First-principles data

InRbO$_2$ [R3m] by HSE06+BSE → refractive index at λ = 589 nm from the Bethe–Salpeter equation 2.069
GaAl$_2$InO$_6$ [Cm] by G0W0+BSE → refractive index at λ = 589 nm from the Bethe–Salpeter equation 1.815
Mg$_2$BN$_2$Br [C2/c], at 4 GPa by HSE06+BSE → refractive index at λ = 589 nm from the Bethe–Salpeter equation 2.098
CsCa$_2$NaCl$_6$ [R3] by HSE06+BSE → refractive index at λ = 589 nm from the Bethe–Salpeter equation 1.813
zinc-blende boron phosphide [F$\bar{4}$3m], -2.4% biaxial strain in the (111) plane by G0W0+BSE → refractive index at λ = 589 nm from the Bethe–Salpeter equation 3.208 [experiment: unstrained BP (zincblende, F-43m): refractive index 3.1 (visible range)]
LiKTe [P$\bar{6}$m2] by G0W0+BSE → refractive index at λ = 589 nm from the Bethe–Salpeter equation 2.193
Sr$_2$SeH$_2$ [I4/mmm] by HSE06+BSE → refractive index at λ = 589 nm from the Bethe–Salpeter equation 2.462
magnesium metagermanate ilmenite by HSE06+BSE → refractive index at λ = 589 nm from the Bethe–Salpeter equation 1.908 [experiment: MgGeO3 (phase not stated): refractive index 1.755 (at 589 nm, middle principal value)]
Sc$_2$Sr$_2$O$_5$ [C2/m] by HSE06+BSE → refractive index at λ = 589 nm from the Bethe–Salpeter equation 2.049
LiNbO3-type ZnGeO3 [R3c], +2% uniaxial strain along [11-20] by HSE06+BSE → refractive index at λ = 589 nm from the Bethe–Salpeter equation 2.070
magnesium aluminate spinel [Fd$\bar{3}$m], -0.8% biaxial strain in the (111) plane by HSE06+BSE → refractive index at λ = 589 nm from the Bethe–Salpeter equation 1.772 [experiment: unstrained MgAl2O4 (spinel, Fd-3m): refractive index 1.719 (at 589 nm, artificial)]
AlN (aluminum nitride) [Fm$\bar{3}$m] by G0W0+BSE → refractive index at λ = 589 nm from the Bethe–Salpeter equation 2.242 [experiment: AlN (P63mc): refractive index 2.1]
SbAsO$_4$ [I4$_1$/a] by HSE06+BSE → refractive index at λ = 589 nm from the Bethe–Salpeter equation 2.528
SrBaH$_3$Br [C2/m] by HSE06+BSE → refractive index at λ = 589 nm from the Bethe–Salpeter equation 2.247
Al$_2$BiLaO$_6$ [Imm2], -3% uniaxial strain along [100] by HSE06+BSE → refractive index at λ = 589 nm from the Bethe–Salpeter equation 2.357
NaGaO$_2$ (sodium gallate) [I$\bar{4}$2d] by HSE06+BSE → refractive index at λ = 589 nm from the Bethe–Salpeter equation 1.870
β-tellurium trioxide, -4.5% biaxial strain in the (11-20) plane, other dimensions held by G0W0+BSE → refractive index at λ = 589 nm from the Bethe–Salpeter equation 2.035
ZnGa$_2$O$_4$ (zinc gallate) [Cmcm], on the lattice of ZnAl2O4 by HSE06+BSE → refractive index at λ = 589 nm from the Bethe–Salpeter equation 1.981 [experiment: unstrained ZnGa2O4 (spinel, Fd-3m): refractive index 1.936 (single crystal, at 800 nm, ellipsometry)]
10H-silicon carbide [P3m1], +1% uniaxial strain along [0001], other dimensions held by HSE06+BSE → refractive index at λ = 589 nm from the Bethe–Salpeter equation 2.646 [experiment: unstrained SiC (moissanite, P63mc): refractive index 2.69 (single crystal)]
ZnGa2HfN4 [I-42m] by G0W0+BSE → refractive index at λ = 589 nm from the Bethe–Salpeter equation 2.480
SnSc$_2$CaO$_6$ [R3], on the lattice of CaY2SnO6 by HSE06+BSE → refractive index at λ = 589 nm from the Bethe–Salpeter equation 2.162
Li2O [Fm-3m] by HSE06+BSE → refractive index at λ = 589 nm from the Bethe–Salpeter equation 1.786 [experiment: refractive index 1.644 (antifluorite (C1), at 589 nm)]
HfO2 [P42/nmc], +1.5% uniaxial strain along [001] by HSE06+BSE → refractive index at λ = 589 nm from the Bethe–Salpeter equation 2.245 [experiment: unstrained HfO2 (phase not stated): refractive index 1.95 (infrared)]
CaO (calcium oxide) [P4$_2$/mnm] by G0W0+BSE → refractive index at λ = 589 nm from the Bethe–Salpeter equation 1.815 [experiment: CaO (Fm-3m): refractive index 1.837 (at 600 nm)]
BaSrZnB2O6 [Cm] by HSE06+BSE → refractive index at λ = 589 nm from the Bethe–Salpeter equation 1.917
AlGaScN$_3$ [P6$_3$mc] by HSE06+BSE → refractive index at λ = 589 nm from the Bethe–Salpeter equation 2.443
LaScO$_3$ [C2/c] by HSE06+BSE → refractive index at λ = 589 nm from the Bethe–Salpeter equation 2.193 [experiment: LaScO3 (Pnma): refractive index 2.15 (film, ellipsometry at 400 nm)]
SrAlInSnO6 [R3] by HSE06+BSE → refractive index at λ = 589 nm from the Bethe–Salpeter equation 2.027
Na3TeF [Pm-3m], -0.8% biaxial strain in the (001) plane by HSE06+BSE → refractive index at λ = 589 nm from the Bethe–Salpeter equation 2.389
MgZnO2 [Pmmn], at 4 GPa by HSE06+BSE → refractive index at λ = 589 nm from the Bethe–Salpeter equation 1.944
ZnBeSe$_2$ [P$\bar{4}$m2], +2% uniaxial strain along [001], other dimensions held by HSE06+BSE → refractive index at λ = 589 nm from the Bethe–Salpeter equation 2.746
ZnMg$_3$O$_4$ [C2/m], at 1.5 GPa by HSE06+BSE → refractive index at λ = 589 nm from the Bethe–Salpeter equation 1.921